Relaxed structures from a DFT study of interstitial Pd in HfZrO4 (Cmmm)

They can include metastable forms and reference structures, such as a clean host or a free molecule. Learned potentials proposed many of the starting structures, and made any amorphous part.

A periodic cell (Hf12O48PdZr12, charge +4), relaxed in r2SCAN with forces of up to 0.19 eV/Å left:
73
Lattice="6.855 -6.8707 0 -6.855 -6.8707 0 0 0 -9.7154" pbc="T T T"
Hf -6.8 -6.911 -9.671
O -2.105 -6.819 -9.693
Hf -0.105 -6.738 -9.673
Hf -3.341 -3.559 -9.672
O -1.342 -3.479 -9.694
Hf 3.355 -3.388 -9.674
O -1.403 -10.327 -9.602
O 4.814 -6.848 -9.599
O 0.086 -12.355 -8.142
Zr 0.015 -10.236 -8.072
O -3.442 -9.012 -8.052
O 3.403 -9.022 -8.131
O 0.004 -8.149 -8.131
Zr -3.46 -6.918 -8.07
Zr 3.392 -6.935 -8.072
O 0.057 -5.517 -8.085
O -3.505 -4.781 -8.087
O 3.326 -4.812 -8.141
Zr 0.011 -3.379 -8.069
O -0.008 -1.285 -8.05
Hf -0.003 -13.631 -6.479
O -1.316 -10.306 -6.48
Hf 3.425 -10.304 -6.479
O 1.343 -10.241 -6.479
O -4.797 -6.868 -6.478
O -2.092 -6.856 -6.479
Hf -0.02 -6.863 -6.479
O 2.062 -6.929 -6.479
O 4.721 -6.862 -6.478
Hf 3.409 -3.535 -6.478
O -1.357 -3.442 -6.479
O 1.349 -3.428 -6.479
Zr 0.014 -10.233 -4.886
O -3.439 -9.012 -4.905
Zr -3.459 -6.918 -4.887
Zr 3.39 -6.932 -4.886
O 0.059 -5.517 -4.872
O -3.503 -4.781 -4.871
Zr 0.011 -3.379 -4.889
O -0.005 -1.286 -4.907
O 0.081 -12.355 -4.816
O 3.403 -9.021 -4.827
O 0.003 -8.148 -4.826
O 3.321 -4.812 -4.815
O -1.404 -10.325 -3.355
O 4.813 -6.846 -3.359
Hf -6.801 -6.911 -3.287
O -2.104 -6.818 -3.264
Hf -0.105 -6.738 -3.285
Hf -3.34 -3.559 -3.286
O -1.341 -3.478 -3.263
Hf 3.354 -3.388 -3.282
O -4.767 -6.909 -3.223
O 1.319 -3.385 -3.225
O 1.338 -10.06 -2.986
O 2.071 -7.11 -2.982
O -0.157 -12.461 -1.621
Zr -0.409 -10.475 -1.621
O -3.365 -8.986 -1.621
O 3.634 -8.975 -1.621
Pd 1.705 -8.584 -1.621
O -0.225 -8.193 -1.621
Zr -3.431 -6.895 -1.621
Zr 3.827 -6.695 -1.621
O 0.005 -5.525 -1.621
O -3.45 -4.771 -1.622
O 3.544 -4.71 -1.621
Zr -0.015 -3.402 -1.621
O -0.08 -1.309 -1.621
O 1.339 -10.059 -0.259
O 2.073 -7.109 -0.257
O -4.767 -6.908 -0.019
O 1.32 -3.385 -0.017

A periodic cell (Hf12O48PdZr12), relaxed in r2SCAN with forces of up to 0.10 eV/Å left:
73
Lattice="6.855 -6.8707 0 -6.855 -6.8707 0 0 0 -9.7154" pbc="T T T"
O 1.348 -10.351 -9.711
Hf -3.427 -10.284 -9.7
O -1.351 -10.344 -9.676
O -2.111 -6.818 -9.693
Hf -0.024 -6.845 -9.708
O 2.075 -6.823 -9.713
O 4.773 -6.831 -9.678
Hf -3.409 -3.455 -9.709
O -1.322 -3.481 -9.693
Hf -0.006 -0.02 -9.7
O 0.017 -12.429 -8.092
Zr 0.034 -10.312 -8.092
O -3.423 -8.968 -8.099
O 3.418 -8.977 -8.112
O 0.005 -8.197 -8.112
Zr -3.447 -6.857 -8.091
Zr 3.39 -6.862 -8.094
O -0.012 -5.547 -8.079
O -3.419 -4.754 -8.08
O 3.406 -4.746 -8.091
Zr 0.015 -3.446 -8.091
O -0.008 -1.335 -8.098
Hf -3.406 -10.301 -6.483
O -1.334 -10.314 -6.493
O 1.36 -10.292 -6.462
Hf 3.446 -10.282 -6.484
O -4.799 -6.867 -6.476
O -2.103 -6.892 -6.486
Hf -0.021 -6.89 -6.485
O 2.065 -6.882 -6.462
O 4.757 -6.862 -6.494
Hf 6.829 -6.872 -6.483
O -1.328 -3.412 -6.485
O 1.367 -3.434 -6.476
O -0.049 -12.435 -4.878
Zr -0.01 -10.312 -4.863
O -3.424 -8.977 -4.854
O 3.474 -8.992 -4.864
O -0.053 -8.181 -4.866
Zr -3.461 -6.877 -4.876
Zr 3.435 -6.861 -4.863
O -0.051 -5.533 -4.897
O -3.377 -4.771 -4.899
O 3.471 -4.739 -4.877
Zr 0.029 -3.426 -4.875
O -0.007 -1.326 -4.854
O 1.351 -10.594 -3.308
Hf 6.853 -6.871 -3.251
O -2.123 -6.813 -3.257
Hf -0.082 -6.786 -3.267
O 2.075 -6.591 -3.303
Hf -3.349 -3.519 -3.268
O -1.307 -3.491 -3.257
Hf 3.424 -3.433 -3.25
O -1.348 -10.304 -3.247
O -4.789 -6.865 -3.236
O 4.772 -6.868 -3.246
O 1.357 -3.437 -3.235
Pd 1.703 -8.597 -2.444
O -0.058 -12.453 -1.605
Zr -0.075 -10.383 -1.597
O -3.421 -8.974 -1.622
O 3.689 -8.992 -1.56
O -0.271 -8.179 -1.553
Zr -3.435 -6.879 -1.611
Zr 3.494 -6.795 -1.599
O -0.009 -5.539 -1.615
O -3.422 -4.764 -1.614
O 3.482 -4.722 -1.606
Zr 0.001 -3.424 -1.611
O -0.01 -1.329 -1.623
O -4.787 -6.871 -0.009
O 1.356 -3.434 -0.008

A periodic cell (Hf12O48PdZr12, charge -2), relaxed in r2SCAN with forces of up to 0.13 eV/Å left:
73
Lattice="6.855 -6.8707 0 -6.855 -6.8707 0 0 0 -9.7154" pbc="T T T"
O 1.283 -10.343 -9.65
Hf 3.372 -10.344 -9.698
O -4.761 -6.875 -9.683
Hf 3.359 -3.416 -9.706
Hf 0.012 -0.019 -9.689
O 1.279 -3.397 -9.639
O -0.033 -12.421 -8.089
Zr -0.1 -10.325 -8.088
O -3.449 -8.953 -8.091
O 3.458 -9.014 -8.078
O -0.052 -8.206 -8.101
Zr -3.382 -6.864 -8.09
Zr 3.412 -6.88 -8.135
O -0.069 -5.543 -8.093
O -3.429 -4.791 -8.083
O 3.453 -4.749 -8.092
Zr -0.133 -3.425 -8.087
O -0.053 -1.32 -8.075
O 2.05 -6.9 -6.56
O 1.305 -3.412 -6.571
O 1.288 -10.362 -6.537
Hf -3.461 -10.248 -6.476
O -4.777 -6.858 -6.502
Hf 0.007 -6.891 -6.489
Hf 6.832 -6.86 -6.465
O 4.763 -6.831 -6.506
O -1.377 -10.292 -6.42
O -2.09 -6.892 -6.435
Hf -3.467 -3.484 -6.444
O -1.37 -3.442 -6.394
O 3.099 -9.039 -4.968
O 3.161 -4.728 -5.01
O 0.011 -12.377 -4.888
Zr 0.051 -10.244 -4.858
O 0.05 -5.564 -4.894
Zr 0.148 -3.478 -4.858
O 0.196 -1.34 -4.925
O -3.438 -9.023 -4.813
O 0.008 -8.174 -4.848
Zr -3.493 -6.934 -4.834
Zr 3.404 -6.815 -4.849
O -3.468 -4.786 -4.827
Pd 5.11 -8.392 -3.833
Hf -0.06 -13.52 -3.19
O 1.318 -10.36 -3.203
Hf 3.392 -10.28 -3.19
O -1.307 -10.204 -3.237
O -2.103 -6.868 -3.237
O 2.032 -6.871 -3.227
O -4.828 -6.832 -3.214
Hf -0.021 -6.807 -3.225
O 4.546 -5.749 -3.219
Hf 3.543 -3.784 -3.204
O -1.306 -3.679 -3.216
O 1.385 -3.502 -3.209
O -3.423 -9.047 -1.655
Zr 3.523 -6.935 -1.735
Zr -0.002 -10.234 -1.587
O -0.012 -8.163 -1.622
Zr -3.453 -6.946 -1.622
O 0.017 -5.536 -1.583
O -3.459 -4.793 -1.6
Zr 0.05 -3.385 -1.617
O 0.143 -1.289 -1.569
O -0.027 -12.367 -1.529
O 3.171 -9.04 -1.489
O 3.2 -4.792 -1.428
O -1.389 -3.411 -0.051
O -1.395 -10.284 -0.02
O -2.078 -6.892 -0.02
Hf 0.039 -6.853 0
O 2.076 -6.913 0
O 4.791 -6.924 -0.047

A periodic cell (Hf12O48PdZr12, charge -1, atomic moments summing to 0.8 μB), relaxed in r2SCAN:
73
Lattice="6.855 -6.8707 0 -6.855 -6.8707 0 0 0 -9.7154" pbc="T T T"
O -1.348 -10.351 -9.675
O 1.371 -10.357 -9.682
Hf -3.415 -10.299 -9.708
Hf 6.84 -6.877 -9.707
O -2.123 -6.791 -9.68
Hf -0.032 -6.838 -9.705
O 2.053 -6.82 -9.685
O 4.773 -6.821 -9.671
Hf -3.398 -3.466 -9.705
O -1.308 -3.516 -9.676
O 0.025 -12.43 -8.088
Zr 0.032 -10.307 -8.101
O -3.425 -8.969 -8.105
O 3.427 -8.981 -8.108
O -0.005 -8.193 -8.109
Zr -3.461 -6.859 -8.09
Zr 3.391 -6.867 -8.101
O -0.014 -5.543 -8.067
O -3.414 -4.764 -8.066
O 3.396 -4.744 -8.088
Zr 0.03 -3.446 -8.09
O -0.005 -1.337 -8.105
Hf -3.405 -10.293 -6.482
O -1.342 -10.32 -6.51
O 1.358 -10.291 -6.463
O -4.802 -6.869 -6.466
O -2.108 -6.894 -6.488
Hf -0.023 -6.886 -6.478
O 2.063 -6.884 -6.463
O 4.761 -6.854 -6.504
Hf 6.826 -6.881 -6.484
Hf -3.412 -3.421 -6.48
O -1.324 -3.412 -6.489
O 1.368 -3.433 -6.465
O -0.072 -12.447 -4.887
Zr -0.026 -10.317 -4.866
O -3.428 -8.974 -4.853
O 3.497 -8.982 -4.894
O -0.07 -8.194 -4.889
Zr -3.451 -6.866 -4.869
Zr 3.441 -6.858 -4.865
O -0.059 -5.538 -4.894
O -3.374 -4.765 -4.892
O 3.495 -4.73 -4.887
Zr 0.015 -3.435 -4.867
O -0.003 -1.329 -4.853
O 1.342 -10.631 -3.363
O 2.077 -6.538 -3.355
O -2.119 -6.825 -3.256
Hf -0.059 -6.82 -3.255
Hf -3.376 -3.476 -3.254
O -1.315 -3.477 -3.256
Hf -0.003 -13.73 -3.245
O -1.354 -10.297 -3.245
O -4.785 -6.871 -3.237
O 4.776 -6.88 -3.248
O 1.351 -3.433 -3.236
Hf 3.425 -3.445 -3.245
Pd 1.714 -8.58 -2.484
O -0.031 -12.445 -1.607
Zr -0.031 -10.344 -1.605
O -3.425 -8.977 -1.621
Zr -3.424 -6.88 -1.612
Zr 3.463 -6.833 -1.603
O -0.006 -5.535 -1.619
O -3.433 -4.767 -1.619
O 3.459 -4.73 -1.608
Zr -0.01 -3.423 -1.609
O -0.009 -1.326 -1.62
O 3.768 -9.01 -1.507
O -0.329 -8.163 -1.514
O -4.789 -6.874 -0.011
O 1.359 -3.431 -0.011

A periodic cell (Hf12O48PdZr12, charge +1, atomic moments summing to 1 μB), relaxed in r2SCAN with forces of up to 0.15 eV/Å left:
73
Lattice="6.855 -6.8707 0 -6.855 -6.8707 0 0 0 -9.7154" pbc="T T T"
Hf -3.406 -10.286 -9.7
O -1.328 -10.305 -9.683
O -4.795 -6.873 -9.71
O -2.108 -6.868 -9.7
Hf -0.028 -6.871 -9.698
O 4.754 -6.868 -9.691
Hf 6.84 -6.854 -9.703
O 1.373 -3.418 -9.711
O 0.018 -12.403 -8.093
Zr 0.066 -10.294 -8.099
O -3.416 -8.974 -8.095
O 3.419 -8.973 -8.11
O 0.011 -8.186 -8.084
Zr -3.43 -6.857 -8.092
Zr 3.364 -6.866 -8.095
O -0.001 -5.541 -8.076
O 3.411 -4.756 -8.101
O -3.423 -4.747 -8.118
Zr 0.005 -3.431 -8.102
O -0.009 -1.314 -8.099
Hf -3.409 -10.305 -6.491
O -1.324 -10.292 -6.503
O -4.798 -6.87 -6.483
O -2.097 -6.903 -6.469
Hf -0.017 -6.868 -6.47
O 4.758 -6.853 -6.511
Hf 6.836 -6.873 -6.494
Hf -3.397 -3.418 -6.497
O -1.317 -3.421 -6.494
O 1.37 -3.415 -6.484
O 1.366 -10.271 -6.444
O 2.071 -6.893 -6.438
O -0.051 -12.415 -4.881
Zr -0.041 -10.332 -4.885
O 3.595 -9.022 -4.869
Zr -3.485 -6.915 -4.878
Zr 3.482 -6.87 -4.878
O -0.051 -5.502 -4.9
O -3.396 -4.796 -4.929
O 3.491 -4.756 -4.883
Zr 0.045 -3.382 -4.887
O -3.423 -8.995 -4.849
O -0.022 -8.157 -4.788
O -0.011 -1.3 -4.844
Hf -3.271 -3.646 -3.265
Hf -0.011 -13.692 -3.232
O 1.373 -10.596 -3.236
O -1.334 -10.291 -3.247
Pd 1.715 -8.58 -3.239
O 4.764 -6.868 -3.232
O -4.8 -6.85 -3.233
O -2.152 -6.768 -3.246
Hf -0.154 -6.643 -3.213
O 2.057 -6.564 -3.243
O -1.273 -3.522 -3.232
Hf 3.441 -3.468 -3.246
O 1.375 -3.439 -3.246
O 3.452 -9.003 -1.69
O -0.061 -12.403 -1.595
Zr -0.052 -10.289 -1.6
O -3.414 -8.988 -1.634
O -0.164 -8.138 -1.609
Zr -3.469 -6.906 -1.592
Zr 3.471 -6.827 -1.593
O -3.374 -4.787 -1.578
O 3.481 -4.744 -1.597
Zr 0.06 -3.374 -1.601
O -0.002 -1.294 -1.63
O -0.029 -5.492 -1.55
O 1.359 -10.267 -0.04
O 2.064 -6.888 -0.035
Hf -3.407 -3.421 -0.009
O -1.328 -3.385 -0.01

A periodic cell (Hf12O48PdZr12, charge +3, atomic moments summing to 0.9 μB), relaxed in r2SCAN with forces of up to 0.18 eV/Å left:
73
Lattice="6.855 -6.8707 0 -6.855 -6.8707 0 0 0 -9.7154" pbc="T T T"
Hf -6.805 -6.916 -9.679
O -2.096 -6.818 -9.692
Hf -0.071 -6.756 -9.673
Hf -3.377 -3.543 -9.673
O -1.353 -3.48 -9.693
Hf 3.358 -3.381 -9.678
O -1.404 -10.328 -9.619
O 4.812 -6.842 -9.62
O 0.068 -12.381 -8.131
Zr 0.023 -10.263 -8.085
O -3.443 -8.995 -8.061
O 3.401 -9.005 -8.132
O 0.007 -8.164 -8.132
Zr -3.457 -6.901 -8.074
Zr 3.388 -6.907 -8.084
O 0.036 -5.527 -8.077
O -3.484 -4.771 -8.077
O 3.342 -4.788 -8.13
Zr 0.009 -3.396 -8.074
O -0.007 -1.302 -8.061
Hf -0.015 -13.659 -6.479
O -1.325 -10.314 -6.479
O 1.344 -10.254 -6.478
Hf 3.425 -10.282 -6.479
O -4.794 -6.867 -6.478
O -2.091 -6.867 -6.479
Hf -0.018 -6.887 -6.48
O 2.063 -6.915 -6.48
O 4.732 -6.854 -6.478
Hf 3.422 -3.509 -6.478
O -1.356 -3.43 -6.479
O 1.346 -3.43 -6.479
Zr 0.02 -10.262 -4.873
O -3.441 -8.996 -4.896
Zr -3.456 -6.901 -4.883
Zr 3.384 -6.905 -4.872
O 0.037 -5.527 -4.88
O -3.483 -4.77 -4.88
Zr 0.009 -3.397 -4.883
O -0.004 -1.302 -4.896
O 0.065 -12.38 -4.827
O 3.401 -9.005 -4.826
O 0.007 -8.163 -4.826
O 3.34 -4.787 -4.827
O -1.404 -10.326 -3.337
Hf -6.805 -6.917 -3.28
O -2.095 -6.817 -3.265
Hf -0.07 -6.755 -3.285
O 4.812 -6.84 -3.339
Hf -3.376 -3.542 -3.285
O -1.352 -3.48 -3.265
Hf 3.358 -3.381 -3.279
O -4.765 -6.898 -3.223
O 1.317 -3.4 -3.223
O 1.318 -10.175 -3.067
O 2.09 -6.989 -3.069
O -0.13 -12.473 -1.621
Zr -0.356 -10.482 -1.62
O -3.384 -8.974 -1.621
O 3.632 -8.967 -1.621
Pd 1.704 -8.584 -1.621
O -0.226 -8.2 -1.621
Zr -3.412 -6.881 -1.621
Zr 3.765 -6.687 -1.622
O 0 -5.535 -1.621
O -3.447 -4.763 -1.622
O 3.535 -4.696 -1.621
Zr -0.035 -3.417 -1.621
O -0.063 -1.324 -1.621
O 1.318 -10.179 -0.173
O 2.089 -6.993 -0.175
O -4.765 -6.898 -0.02
O 1.317 -3.399 -0.019

A periodic cell (Hf12O48PdZr12, charge +4), relaxed in r2SCAN with forces of up to 0.20 eV/Å left:
73
Lattice="6.855 -6.8707 0 -6.855 -6.8707 0 0 0 -9.7154" pbc="T T T"
O 1.403 -10.218 -9.654
O -4.85 -6.996 -9.653
O 2.038 -6.948 -9.71
O 4.717 -6.898 -9.651
O -1.306 -3.441 -9.651
O 1.371 -3.394 -9.711
O 0.027 -12.392 -8.176
O -3.47 -4.82 -8.176
Zr -0.048 -10.259 -8.117
O -3.386 -9.016 -8.068
O -0.061 -8.195 -8.068
Zr -3.399 -6.954 -8.115
Zr 3.272 -6.774 -8.124
O 0.031 -5.582 -8.087
O 3.377 -4.756 -8.086
Zr 0.139 -3.566 -8.123
O 3.654 -8.994 -7.815
O -0.245 -1.343 -7.813
Hf 0.153 -13.391 -6.456
O -1.341 -10.39 -6.457
O 1.297 -10.434 -6.457
Hf -3.4 -10.307 -6.455
Hf -0.045 -6.904 -6.456
O 2.043 -6.91 -6.457
O -4.741 -6.774 -6.455
O -2.104 -6.822 -6.455
O 4.766 -6.667 -6.452
Hf -3.598 -3.819 -6.46
O -1.355 -3.673 -6.451
O 1.366 -3.429 -6.455
Pd -1.722 -1.734 -6.452
O 3.654 -9 -5.088
O -0.245 -1.339 -5.084
Zr -0.048 -10.258 -4.798
O -3.384 -9.013 -4.844
O -0.061 -8.196 -4.844
Zr -3.399 -6.95 -4.794
Zr 3.266 -6.767 -4.789
O 0.038 -5.585 -4.821
O 3.372 -4.756 -4.82
Zr 0.144 -3.573 -4.786
O 0.027 -12.391 -4.735
O -3.473 -4.817 -4.737
O 1.403 -10.21 -3.26
O -4.851 -6.996 -3.259
O 4.712 -6.901 -3.261
O -1.306 -3.441 -3.261
Hf -3.379 -10.303 -3.183
O -1.315 -10.327 -3.174
O 2.039 -6.953 -3.197
O -2.128 -6.881 -3.172
Hf -0.065 -6.907 -3.182
Hf 6.774 -6.897 -3.194
Hf -3.368 -3.442 -3.194
O 1.373 -3.389 -3.197
O -0.01 -12.469 -1.601
Zr 0.103 -10.303 -1.601
O -3.414 -8.99 -1.594
O 3.493 -8.999 -1.597
O -0.03 -8.22 -1.595
Zr -3.553 -6.91 -1.599
Zr 3.427 -6.891 -1.594
O -0.007 -5.561 -1.599
O 3.417 -4.78 -1.601
O -3.435 -4.74 -1.602
Zr -0.016 -3.449 -1.6
O -0.084 -1.342 -1.597
Hf -3.38 -10.313 -0.012
O -1.316 -10.332 -0.024
O -2.13 -6.878 -0.024
Hf -0.066 -6.9 -0.012
Hf 6.776 -6.885 -0.014
Hf -3.368 -3.458 -0.013

A periodic cell (Hf12O48PdZr12, charge +3, atomic moments summing to 1 μB), relaxed in r2SCAN with forces of up to 0.21 eV/Å left:
73
Lattice="6.855 -6.8707 0 -6.855 -6.8707 0 0 0 -9.7154" pbc="T T T"
O 1.394 -10.222 -9.695
O -4.798 -6.951 -9.705
O 4.755 -6.891 -9.688
O -1.309 -3.419 -9.687
O 0.041 -12.372 -8.208
Zr 3.32 -6.793 -8.154
O -3.457 -4.803 -8.191
Zr 0.131 -3.502 -8.157
Zr -0.039 -10.252 -8.142
O -3.399 -9.002 -8.099
O -0.02 -8.18 -8.103
Zr -3.373 -6.93 -8.145
O 0.047 -5.555 -8.126
O 3.396 -4.752 -8.125
O -0.071 -1.299 -7.971
O 3.597 -8.998 -7.901
Hf 0.171 -13.426 -6.507
O 1.296 -10.426 -6.493
Hf -3.401 -10.317 -6.488
O -1.343 -10.349 -6.488
Hf -0.011 -6.871 -6.494
O 2.074 -6.887 -6.494
O -4.706 -6.759 -6.488
O -2.07 -6.835 -6.491
O 4.798 -6.652 -6.495
Hf -3.581 -3.765 -6.472
O -1.359 -3.66 -6.487
O 1.368 -3.426 -6.487
Pd -1.708 -1.722 -6.49
O -0.158 -1.317 -5.08
O 3.513 -9.018 -5.009
O -3.395 -9.007 -4.879
O -0.013 -8.183 -4.88
O 0.045 -5.563 -4.855
O 3.393 -4.76 -4.855
O 0.047 -12.382 -4.79
Zr -0.037 -10.256 -4.837
Zr -3.372 -6.937 -4.837
Zr 3.31 -6.811 -4.825
O -3.453 -4.816 -4.767
Zr 0.121 -3.522 -4.827
O 1.385 -10.236 -3.275
O -4.806 -6.966 -3.285
O 4.75 -6.894 -3.293
O -1.313 -3.423 -3.291
Hf -3.386 -10.303 -3.224
O -1.321 -10.311 -3.217
O -2.092 -6.877 -3.216
Hf -0.029 -6.894 -3.221
O 2.069 -6.907 -3.223
Hf 6.819 -6.884 -3.239
Hf -3.39 -3.412 -3.236
O 1.369 -3.4 -3.231
O 0.008 -12.452 -1.645
Zr 0.087 -10.307 -1.629
O -3.41 -8.98 -1.634
O 3.485 -8.981 -1.625
O -0.003 -8.206 -1.631
Zr -3.501 -6.876 -1.633
Zr 3.469 -6.875 -1.63
O 0.002 -5.547 -1.635
O 3.439 -4.767 -1.631
O -3.421 -4.733 -1.62
Zr -0.028 -3.44 -1.636
O -0.043 -1.334 -1.64
Hf -3.385 -10.293 -0.042
O -1.321 -10.311 -0.048
O -2.092 -6.875 -0.049
Hf -0.027 -6.883 -0.041
O 2.072 -6.915 -0.036
Hf -3.378 -3.429 -0.023
O 1.373 -3.408 -0.042
Hf -0.025 -0.031 -0.027

A periodic cell (Hf12O48PdZr12, charge +2), relaxed in r2SCAN with forces of up to 0.16 eV/Å left:
73
Lattice="6.855 -6.8707 0 -6.855 -6.8707 0 0 0 -9.7154" pbc="T T T"
O 2.098 -6.869 -9.674
O 4.776 -6.845 -9.691
O -3.441 -8.973 -8.156
O -0.024 -12.416 -8.072
Zr -0.049 -10.297 -8.137
O 3.492 -8.963 -8.074
O -0.005 -8.181 -8.12
Zr -3.396 -6.861 -8.132
Zr 3.42 -6.845 -8.091
O -0.017 -5.543 -8.128
O -3.424 -4.764 -8.129
O 3.468 -4.738 -8.071
Zr 0.006 -3.446 -8.128
O -0.042 -1.318 -8.118
O 1.391 -10.302 -6.591
Hf -3.423 -10.193 -6.535
O -1.3 -10.112 -6.503
Hf -6.775 -6.94 -6.527
O -4.756 -6.91 -6.513
O -2.093 -6.873 -6.473
O 2.051 -6.908 -6.522
Hf -0.043 -6.827 -6.528
Hf -3.373 -3.497 -6.52
O -1.328 -3.45 -6.481
O 1.354 -3.376 -6.514
O 4.788 -6.689 -6.273
O 0.227 -12.407 -4.861
Zr 0.274 -10.118 -4.93
O 3.307 -9.052 -4.885
O -3.432 -8.981 -4.857
O 0.104 -8.123 -4.852
Zr -3.464 -6.867 -4.855
O 0.017 -5.531 -4.878
Pd 5.138 -5.153 -4.875
O -3.456 -4.773 -4.862
O 3.195 -4.77 -4.884
Zr 0.03 -3.438 -4.887
O -0.007 -1.325 -4.883
Zr 3.155 -7.052 -4.803
O -1.363 -10.489 -3.476
O -2.108 -6.853 -3.259
O -1.341 -3.43 -3.268
O 1.371 -10.267 -3.212
O 4.713 -7.065 -3.234
O -4.792 -6.927 -3.226
Hf -0.064 -6.803 -3.219
Hf -3.387 -3.479 -3.212
O 1.324 -3.402 -3.227
Hf 3.343 -3.366 -3.217
Hf -0.014 -0.105 -3.211
O 2.028 -6.871 -3.147
O -0.054 -12.436 -1.669
O -0.073 -8.211 -1.667
O 3.446 -4.759 -1.667
Zr -0.005 -10.329 -1.645
O -3.393 -8.99 -1.626
O 3.425 -8.996 -1.618
Zr -3.445 -6.861 -1.616
Zr 3.465 -6.881 -1.593
O -0.013 -5.541 -1.608
O -3.418 -4.762 -1.612
Zr -0.042 -3.443 -1.61
O 0.004 -1.33 -1.587
O 1.318 -10.306 -0.066
Hf 0.003 -13.7 -0.001
O -1.356 -10.33 -0.045
Hf 3.414 -10.273 -0.002
O -2.077 -6.879 -0.022
Hf 0.001 -6.906 -0.02
O -4.781 -6.85 -0.007
O 1.345 -3.454 -0.022
Hf 3.417 -3.473 -0.021
O -1.36 -3.426 -0.004

A periodic cell (Hf12O48PdZr12, charge +1, atomic moments summing to 1 μB), relaxed in r2SCAN with forces of up to 0.18 eV/Å left:
73
Lattice="6.855 -6.8707 0 -6.855 -6.8707 0 0 0 -9.7154" pbc="T T T"
Hf 0.028 -13.696 -9.683
O 1.339 -10.39 -9.674
Hf -3.381 -10.266 -9.686
Hf -0.047 -6.927 -9.682
O -4.768 -6.826 -9.679
O 2.043 -6.847 -9.661
Hf -3.441 -3.513 -9.683
O 1.383 -3.466 -9.644
O -0.009 -12.443 -8.065
Zr -0.013 -10.329 -8.074
O -3.416 -8.977 -8.086
O 3.462 -8.991 -8.13
O -0.018 -8.223 -8.086
Zr -3.411 -6.872 -8.074
Zr 3.445 -6.87 -8.099
O -0.021 -5.582 -8.084
O -3.439 -4.763 -8.057
O 3.459 -4.758 -8.099
Zr -0.031 -3.466 -8.081
O -0.034 -1.345 -8.129
O -1.362 -10.328 -6.475
O 1.344 -10.291 -6.472
Hf 3.416 -10.266 -6.475
O -4.78 -6.912 -6.476
O -2.075 -6.873 -6.47
Hf 0.012 -6.878 -6.47
O 2.091 -6.878 -6.488
O 4.778 -6.898 -6.482
Hf 3.406 -3.451 -6.476
O -1.357 -3.434 -6.465
O 1.329 -3.449 -6.461
Hf 0.002 -0.063 -6.473
O 0.005 -12.441 -4.889
Zr -0.023 -10.332 -4.873
O -3.414 -8.977 -4.862
O -0.016 -8.226 -4.862
Zr -3.428 -6.871 -4.87
Zr 3.45 -6.862 -4.867
O -3.426 -4.756 -4.879
O 3.44 -4.749 -4.863
O 3.454 -8.985 -4.821
O -0.04 -5.573 -4.847
Zr -0.026 -3.46 -4.849
O -0.042 -1.341 -4.819
Hf 0 -13.691 -3.261
O 1.334 -10.379 -3.272
Hf -3.385 -10.274 -3.266
Hf -0.052 -6.937 -3.262
O 2.037 -6.862 -3.305
O -4.778 -6.825 -3.266
Hf -3.462 -3.5 -3.263
O 1.379 -3.477 -3.289
O -1.334 -10.324 -3.217
O -2.103 -6.882 -3.22
O 4.736 -6.736 -3.228
O -1.327 -3.493 -3.174
O 0 -12.434 -1.613
Zr 0.055 -10.324 -1.613
O -3.442 -8.974 -1.618
O 3.103 -8.995 -1.608
O 0.008 -8.228 -1.612
Zr -3.483 -6.879 -1.62
Zr 3.192 -6.723 -1.637
O 0.1 -5.625 -1.623
O -3.43 -4.766 -1.621
O 3.316 -4.704 -1.612
Zr 0.235 -3.609 -1.602
Pd -1.736 -1.743 -1.589
O 0.279 -1.339 -1.619
O 4.75 -6.828 -0.057
O -1.33 -10.32 -0.013
O -2.1 -6.877 -0.014
O -1.312 -3.6 -0.007

A periodic cell (Hf12O48PdZr12, charge +1, atomic moments summing to 1 μB), relaxed in r2SCAN with forces of up to 0.15 eV/Å left:
73
Lattice="6.855 -6.8707 0 -6.855 -6.8707 0 0 0 -9.7154" pbc="T T T"
O -1.356 -10.3 -9.653
O -2.111 -6.871 -9.654
O 2.043 -6.856 -9.702
Hf 6.81 -6.863 -9.704
Hf -0.029 -6.85 -9.68
O 4.732 -6.846 -9.696
O -1.345 -3.453 -9.695
Hf 3.42 -3.45 -9.681
Hf -3.421 -3.433 -9.704
O 1.346 -3.44 -9.703
O -0.005 -12.41 -8.089
Zr 0.054 -10.304 -8.083
O -3.469 -8.974 -8.084
O 3.41 -8.985 -8.089
O 0 -8.194 -8.085
Zr -3.515 -6.865 -8.076
Zr 3.405 -6.874 -8.082
O -0.027 -5.54 -8.074
O -3.465 -4.756 -8.09
O 3.414 -4.758 -8.074
Zr -0.013 -3.419 -8.084
O -0.022 -1.311 -8.087
Hf -3.427 -10.294 -6.473
O -1.342 -10.3 -6.483
O -2.123 -6.873 -6.482
Hf -0.043 -6.873 -6.474
O 2.036 -6.861 -6.473
O 4.731 -6.838 -6.465
Hf 6.808 -6.85 -6.474
O -1.344 -3.455 -6.47
Hf -3.421 -3.443 -6.473
O 1.351 -3.438 -6.471
O 1.344 -10.327 -6.429
O -4.813 -6.841 -6.429
Zr -0.062 -10.292 -4.87
O -3.399 -8.977 -4.864
O 3.442 -8.939 -4.905
O -0.058 -8.193 -4.859
Zr -3.416 -6.871 -4.865
Zr 3.345 -6.819 -4.869
Zr 0.032 -3.478 -4.87
O -0.062 -1.359 -4.909
O -0.079 -12.447 -4.816
O -0.03 -5.56 -4.837
O -3.373 -4.72 -4.825
O 3.415 -4.737 -4.835
Hf -3.442 -10.269 -3.226
O -1.36 -10.301 -3.236
Hf 3.549 -10.1 -3.244
O 1.348 -10.025 -3.198
O -4.809 -7.186 -3.204
O 4.685 -6.959 -3.239
O -2.108 -6.863 -3.236
Hf -0.028 -6.894 -3.227
O 2.035 -6.873 -3.221
O 1.35 -3.422 -3.223
O -1.298 -3.335 -3.237
Hf -0.174 -0.208 -3.248
Pd -5.153 -5.172 -2.971
O -0.154 -12.442 -1.635
Zr -0.106 -10.257 -1.573
O -3.365 -8.996 -1.575
O 3.449 -8.943 -1.565
O -0.096 -8.174 -1.579
Zr -3.365 -6.917 -1.573
Zr 3.368 -6.827 -1.587
O -0.034 -5.554 -1.616
O -3.311 -4.724 -1.637
O 3.419 -4.744 -1.618
Zr 0.02 -3.47 -1.586
O -0.066 -1.353 -1.562
O 1.336 -10.326 -0.032
O -4.802 -6.843 -0.03
